crystal	space group	system	theory	remark	calculated band gap [eV]	experiment
AgSiF5	I-4, no. 82	-	r²SCAN	-	3.38	-
InGaS2	P2_1/m, no. 11	start: r²SCAN	GW (G0W0@r²SCAN)	-	2.54	-
Li2TaSbO6	P-1, no. 2	-	HSE	-	4.99	-
Ba2H3Br	P-3m1, no. 164	-	HSE	-	3.07	-
zinc-blende MnSe	F-43m	-	HSE	-	3.22	MnSe (F-43m): band gap = 3.4 eV (film)
SrCdZnO3	Cc	-	DD-r²SCANH with spin-orbit coupling	-	3.64	-
Ba3(CN2)Cl4	R-3m, no. 166	-	HSE	-	4.10	-
BaY2MgO5	Immm, no. 71	-	r²SCAN	-	3.48	-
Ba2Bi	I4/mmm	-	GGA-PBEsol	-	0.00	-
PbBeGeO4	I-4	-	DD-r²SCANH with spin-orbit coupling	-	5.07	-
TbBiNb2O8	P2, no. 3	-	HSE	4f levels left out	3.76	-
LiIr4Pt2Cu	P3m1	-	r²SCAN	-	0.00	-
NaCuSn4Te5	I-4	-	HSE	-	0.74	-
Ba2PtHfO6	Fm-3m, no. 225	-	HSE	-	3.54	-
β-Zr2N2S	-	-	DD-r²SCANH with spin-orbit coupling	-	1.55	Zr2N2S (P63/mmc): optical gap = 2.9 eV (film, nanostructure, 99 nm, ellipsometry)
Au2O(SeO3)2	Pba2, no. 32	-	HSE	-	2.45	-